{"formula": "orthorhombic Sn₅Ca₃", "sg": "Cmcm", "xc": "SevenNet-0 (machine-learned potential)", "E_f [eV atom⁻¹]": -0.6}
{"formula": "monoclinic Zn₃Hg₂Te₅", "sg": "Cm", "xc": "GGA-PBEsol", "E_f [eV atom⁻¹]": -0.3}
{"formula": "monoclinic Ga₂CuBa₈", "sg": "C2/m", "xc": "LDA", "remark": "doubtful: it includes the strain energy of another functional's geometry", "E_f [eV atom⁻¹]": -0.1}
{"formula": "tetragonal Pt₂Ta₅Ti", "sg": "P4̄m2", "xc": "r²SCAN", "E_f [eV atom⁻¹]": -0.5}
{"formula": "monoclinic InSiS₃", "sg": "C2/m", "xc": "r²SCAN+rVV10", "remark": "doubtful: it includes the strain energy of another functional's geometry", "E_f [eV atom⁻¹]": -0.7}
{"formula": "Pt2Ni8Ga", "sg": "C2/m", "xc": "GGA-PBEsol", "E_f [eV atom⁻¹]": -0.1}
{"formula": "trigonal Pd₂TeSe₆", "sg": "P3̄1m", "xc": "PET-MAD-S 1.6 (machine-learned potential)", "E_f [eV atom⁻¹]": -0.2}
{"formula": "Ca4La2As3O2", "sg": "I4/mmm", "xc": "LDA", "remark": "doubtful: it includes the strain energy of another functional's geometry", "E_f [eV atom⁻¹]": -2.0}
{"formula": "orthorhombic MoTiGe", "sg": "Pnma", "xc": "mBEEF", "remark": "doubtful: it includes the strain energy of another functional's geometry", "E_f [eV atom⁻¹]": -0.5}
{"formula": "monoclinic ZrSe₃", "sg": "P2₁/m", "xc": "PET-MAD-S 1.6 (machine-learned potential)", "remark": "doubtful: it includes the strain energy of another functional's geometry", "E_f [eV atom⁻¹]": -1.2}
{"formula": "tetragonal Mg₂STe", "sg": "I4̄2d", "xc": "r²SCAN", "E_f [eV atom⁻¹]": -1.3}
{"formula": "trigonal BiNa₃", "sg": "P3̄c1", "xc": "r²SCAN+D4", "E_f [eV atom⁻¹]": -0.5, "experimental value": "BiNa3 (P63/mmc): formation enthalpy -180 kJ/mol (powder, experimental enthalpy quoted from thermochemical tables)"}